Computed values

PBEsol gives MnCoB$_{2}$(100) (space group Pmn2$_{1}$, no. 31) (9.0 Å film) a net magnetization of 0.51 μB/atom.

rev-vdW-DF2 predicts that VCrCl$_{6}$ (space group R3, no. 146) has a net magnetization of 0.62 μB/atom.

HSE06 predicts that BaCuF$_{4}$ (space group Cmc2$_{1}$, no. 36) has a net magnetization of 0.17 μB/atom.

PW91 gives a film with its surfaces parallel to the (0001) planes of Co (about 12 Å thick, with Pd for the outermost Co) a net magnetization of 1.14 μB/atom.

LDA predicts that CoI$_{2}$ (space group P$\bar{3}$m1, no. 164) has a net magnetization of 0.34 μB/atom.

PBEsol predicts that NiFe2Co (space group P-6m2) has a net magnetization of 1.78 μB/atom.

PBEsol predicts that Na$_{2}$FeCdAs$_{2}$(001) (space group P$\bar{4}$m2, no. 115) (21.6 Å film) has a net magnetization of 0.58 μB/atom.

PBE gives a film with its surfaces parallel to the (100) planes of RuCoSi$_{2}$ (about 9 Å thick, with Pd for the outermost Ru) a net magnetization of 0.13 μB/atom.

PW91 predicts that ordered EuSe$_{0.5}$S$_{0.5}$ (space group P4/mmm, no. 123) has a net magnetization of 3.47 μB/atom.

r2SCAN predicts that GdVO$_{4}$ (space group I4$_{1}$/amd, no. 141) has a net magnetization of 1.17 μB/atom.

PBEsol gives FeCo$_{2}$Ni$_{4}$(11$\bar{2}$0) (space group R$\bar{3}$m, no. 166) (3.7 Å film) a net magnetization of 1.34 μB/atom.

LDA (VWN) gives VTaTe4 (space group P2/m) a net magnetization of 0.16 μB/atom.

LDA predicts that CoFe (space group R$\bar{3}$m, no. 166) has a net magnetization of 2.31 μB/atom. In the lab, Fe0.5Co0.5 (Pm-3m) shows a saturation moment per atom of 2.42 μB (magnetization).

PBEsol gives CoPtNi(100) (space group P4/nmm, no. 129) (6.6 Å film) a net magnetization of 0.97 μB/atom.

PBEsol gives TaNb$_{5}$Fe$_{7}$ (space group R3m, no. 160) a net magnetization of 0.56 μB/atom.

rSCAN gives Co$_{5}$Cu (space group Cm, no. 8) a net magnetization of 1.48 μB/atom.